Calculated properties

Compound, Space group, Case, Theory, Remark, Result, lab value
HfTiSi₂, "Cmmm, no. 65", at 10 GPa, r²SCAN, doubtful, average vF 4.678 10⁵ m/s, -
Cd3Br4Cl2, P-1, -3.6% biaxial strain in the (100) plane, r²SCAN+D3(BJ), -, strain energy per atom 16.60 meV atom⁻¹; average in-plane stress (tensile positive) -2.621 GPa, -
Y₄Mn₃Ga₁₆, "P4/mmm, no. 123", -, PBE, -, magnetization M 0.3 Bohr magnetons per atom, -
NiCl₂ (nickel chloride), -, "nanosheet, +1.2% biaxial strain in its plane", r²SCAN, -, min. optical phonon freq. at Γ (imag. as negative) 168.2 cm-1, -
AgNaO, "P4/mmm, no. 123", at 2.5 GPa, PBEsol, doubtful, density of states N(E) averaged over approximately EF ± 0.2 eV 0.071 states/eV per atom, -
MgCdTe₂, "R3m, no. 160", -1% biaxial strain in the (0001) plane, PET-OMat-S (machine-learned potential), -, average volume per atom 35 Å^3/atom, -
Hf₂ZrTi₂N₅, "Imm2, no. 44", +2% biaxial strain in the (001) plane, vdW-DF-cx, -, calculated energy gap 0.0 eV, -
InCu₇O₄, "P2/m, no. 10", -, PBEsol, -, average volume per atom 14 Å^3/atom, -
Ga₃AlO₆, "Cm, no. 8", -2% uniaxial strain along [010], HSE06@PBE, -, calculated Eg (direct) 4.616 eV, "Al0.5Ga1.5O3 (alloy, monoclinic beta, C2/m): band gap 5.15 eV (film, XPS energy loss onset)"
CsCl-type AlRu, -, -, PBE, -, density of states N(E) averaged over approximately EF ± 0.2 eV 0.814 states/eV per atom; average vF 5.438 10⁵ m/s, -
TiRuBi, "P-62m, no. 189", at 2 GPa, LAK, -, density of states N(E) averaged over approximately EF ± 0.2 eV 0.759 states/eV per atom, -
Pb₂GeSn, "P-6m2, no. 187", -, r²SCAN, -, average volume per atom 35 Å^3/atom, -
cubic perovskite potassium manganese fluoride, -, +2% biaxial strain in the (001) plane, PET-OMat-S (machine-learned potential), -, strain energy per atom 4.451 meV atom⁻¹; average in-plane stress (tensile positive) 2.205 GPa, -
anatase titanium dioxide, "I4₁/amd, no. 141", -, PBEsol, -, average volume per atom 11 Å^3/atom, volume 12.01 Å³/atom (diffraction)
Rb₆SbPTe₈, "Amm2, no. 38", -, HSE06, -, calculated energy gap 1.2 eV, -
low quartz (silica), -, +1.6% biaxial strain in the (0001) plane, HSE06, -, calculated energy gap 7.9 eV, "unstrained SiO2 (quartz, P3121): band gap 9.0 eV (approximate)"
W3MoSi8, P2/m, +0.8% uniaxial strain along [001], PET-OMat-S (machine-learned potential), -, strain energy per atom 1.003 meV atom⁻¹; applied uniaxial stress (σ > 0 for tension) 3.028 GPa, -
WTiCGe, R3m, on the lattice of WTiCSi, PBE, -, average nearest-neighbor distance ⟨dNN⟩ 2.253 Å; mean bond length between the Ge site and its 12 nearest neighbours 2.909 Å, -
NbWMo, "P3m1, no. 156", -1% biaxial strain in the (0001) plane, PBEsol, "doubtful: the average over energy may be far from the value at the Fermi level itself, and can even change the other way", density of states N(E) averaged over approximately EF ± 0.2 eV 0.486 states/eV per atom, -
Pb₂ZrTiO₆ (PZT 50/50), "P4/mmm, no. 123", -, PBEsol, -, average volume per atom 13 Å^3/atom, -
LiMg14BiO16, P4/mmm, -, PBE, -, calculated Eg (direct) 2.451 eV, -
GeY₂Sb₂Te₇, "P3m1, no. 156", -, LDA (VWN), -, calculated energy gap 0.5 eV, -
Sr₄Bi₂O, "I4/mmm, no. 139", -, r²SCAN, without LO-TO splitting, highest-frequency Γ mode without LO–TO splitting 284 cm-1, -
Sr₂GeVO₆, "P-3m1, no. 164", -, HSE03, -, maximum atom-resolved spin moment 0.786 μB, -
Pd₂TeSe₃, "P2₁, no. 4", +2.4% biaxial strain in the (010) plane, PBEsol, -, calculated energy gap 0.0 eV, -
altaite (lead telluride), -, -, PET-MAD-S 1.6 (machine-learned potential), -, average volume per atom 35 Å^3/atom, volume 33.90 Å³/atom (diffraction)
SrMnCO₂, "Pmmm, no. 47", "+2% uniaxial strain along [100], other dimensions held", r²SCAN, -, magnetization M 0.0 Bohr magnetons per atom, -
HfZrO₄ (HZO), "I-4m2, no. 119", -, LDA, -, average volume per atom 14 Å^3/atom, -
TiCo, "Pm-3m, no. 221", -, PBEsol, doubtful, spin polarization near the Fermi level 16.33 %; G_VRH 52.62 GPa; Hill Young's modulus EH 143.6 GPa; polycrystalline Poisson's ratio ν (Hill average) 0.364; longitudinal wave speed cL in a polycrystal 5.936 km/s; S-wave velocity of the polycrystalline material 2.741 km/s, "shear modulus 54 GPa, Young's modulus 143 GPa"
InAlSb2, P-4m2, -2.25% biaxial strain in the (001) plane, MACE-MPA-0 (machine-learned potential), -, min. optical phonon freq. at Γ (imag. as negative) 51.65 cm-1, -
BaHgF4, R-3m, at 4 GPa, PBEsol, -, calculated Eg (direct) 2.449 eV, -
BAs (boron arsenide), "P6₃/mmc, no. 194", -, revTPSS, doubtful: it includes the strain energy of another functional's geometry, formation energy 0.4 eV per atom, -